First-principles data

compound	symmetry	case	lab value	functional	remark	result
LiCa₄GaAs₄	Cm	(010)-oriented surface, 8.5 Å thick layer	-	DFT-PBE	-	γ_surf 0.81 J/m²
InGaPAs	Cm	(010)-oriented surface, 4.1 Å thick layer	-	DFT-PBE	-	mean nearest-neighbour (NN) spacing 2.411 angstrom; height difference between the highest and lowest nuclei in the film 2.606 angstrom; minimum nearest-neighbour distance 2.312 angstrom
CdHgZn₂Se₃S	Pm	-	-	Stillinger-Weber (force field)	-	incompressibility 66 GPa
GaAlO₃	R3̄	-	-	DFT-PBEsol	-	atomic volume 9.1 Å3/atom
InGaSSe	-	selenium-site arsenic in a sheet, 1 of 9 replaced	-	DFT-PBE	doubtful	workfunction 5.74 eV
HfZr2TiO8	Amm2	-	-	DFT-PBEsol	-	atomic volume 10.7 Å3/atom
orthorhombic tridymite (SiO2)	C2221	(110) surface, 4.4 Å film	SiO2 (amorphous): mean surface energy 0.27 J/m² (surface enthalpy)	DFT-PBE	-	γ_surf 0.51 J/m²
RuNiGeSi	P2₁	(001)-oriented surface, 9.3 Å thick layer	-	DFT-PBEsol	-	workfunction 4.40 eV
LiNbO3-type LiTaO₃	-	-	formation enthalpy -1419.2 kJ/mol, or -2.9418 eV/atom (hexagonal, 298 K)	DFT (r2SCAN)	-	heat of formation -2.95 eV/atom
YHf₂Zr	Pmm2	neutral hafnium vacancy (next to 6 Hf, 2 Y and 4 Zr), 32 atoms per supercell	-	DFT-PBEsol	-	electronic density of states near the Fermi level (within about 0.4 eV) 1.101 states/eV per atom
CuGaW₂O₈	C2/c	-	-	DFT-PBEsol	-	harmonic mean of the directional hole effective masses 1.982 m_0
TiNbRu4Al2	R-3m	(10-10) surface, 3.7 Å film	-	DFT-PBEsol	-	γ_surf 2.97 J/m²
Ti₃MoSi₈	C2	titanium-site hafnium (site 2 of 2), 1 of 15 replaced	-	DFT-PBE	-	electronic density of states near the Fermi level (within about 0.4 eV) 0.412 states/eV per atom
PdNiSi2	P21	(100) surface, 13.5 Å film	-	DFT-PBEsol	-	γ_surf 1.08 J/m²
V₂MnFe	P4/mmm	(110)-oriented surface, 6.0 Å thick layer	-	DFT-PBEsol	-	workfunction 4.83 eV
Sr₂ZrTiO₆	P4/mmm	-	-	DFT-PBE	-	enthalpy of mixing ΔH_mix from the Pm3̄m end members SrTiO₃ and SrZrO₃ 14.99 meV atom⁻¹
zinc-blende GaN	F-43m	neutral Ga vacancy, 32-atom cell	undoped GaN (zincblende, F-43m): band gap 3.3 eV (0 K)	HSE06@PBE	-	calculated largest gap near EF 1.094 eV; calculated energy gap between occupied and unoccupied states 0.922 eV; total spin moment per cell 3 μB; max. atomic spin moment ms 0.227 μB
rhombohedral graphite (C)	-	boron at a substitutional site, 1 of 32 replaced	undoped C (phase not stated): band gap 5.5 eV (indirect)	GFN1-xTB (tight binding)	-	calculated largest gap near EF 0.242 eV; calculated energy gap between occupied and unoccupied states 0.000 eV
HfWN2	P-6m2	(11-20) surface, 5.9 Å film	-	DFT-PBEsol	doubtful: it includes the strain energy of another functional's geometry	γ_surf 2.85 J/m²
Bi₂FeRuO₆	R3	-	-	DFT (r2SCAN)	doubtful: it includes the strain energy of another functional's geometry	enthalpy of mixing ΔH_mix from the R3c end members BiRuO₃ and BiFeO₃ -4.377 meV atom⁻¹
CsSb₂S₄	P1̄	neutral sulfur vacancy (site 4 of 4), vs. pure elements, 28 atoms/cell	-	vdW-DF-cx	doubtful: it includes the strain energy of another functional's geometry	E_form 1.55 eV
KCaCO₃F	P6̄m2	(112̄0)-oriented surface, 12.9 Å thick layer	-	DFT (r2SCAN)	-	γ_surf 0.54 J/m²
SiGe	C2/c	(001) surface, 4.8 Å film, hydrogen-capped	-	DFT (r2SCAN)	-	ionisation energy 5.07 eV
TaWMo₄P₆	Pmm2	neutral hydrogen interstitial, 24 atoms per supercell	-	DFT-PBEsol	-	electronic density of states near the Fermi level (within about 0.4 eV) 0.395 states/eV per atom
BAlAsSb	R3m	(11-20) surface, 7.8 Å film	-	DFT-PBEsol	-	ionisation energy 5.02 eV
NiIn₂	Fm3̄m	neutral hydrogen interstitial, nickel-rich, 24 atoms/cell	-	SevenNet-0 (machine-learned potential)	-	E_form 0.35 eV
TiMoS₄	P6̄m2	neutral sulfur vacancy (next to 3 Mo), vs. pure elements, 24 atoms/cell	-	PBE+D3(BJ)	-	E_form 3.51 eV
Li₂CO₃	C2/m	-	Li2CO3 (C2/c): volume 9.74 Å³/atom (diffraction)	MACE-MPA-0+D3(BJ) (machine-learned potential)	-	atomic volume 8.8 Å3/atom
In2SeS	R3m	-	-	r2SCAN+D3(BJ)	-	electron band mass 0.14 m_0
IrPt	Pmmn	(010)-oriented surface, 5.8 Å thick layer	-	DFT-PBEsol	-	electronic density of states near the Fermi level (within about 0.2 eV) 1.526 states/eV per atom
Sb₂Te₃	R3̄m	freestanding sheet, 3-layer	-	MACE-MPA-0+D3(BJ) (machine-learned potential)	-	cleavage energy Ecl 0.51 J/m²
t-ZrO₂	-	neutral oxygen vacancy, zirconium-rich, 48 atoms/cell	-	DFT (r2SCAN)	-	E_form 0.60 eV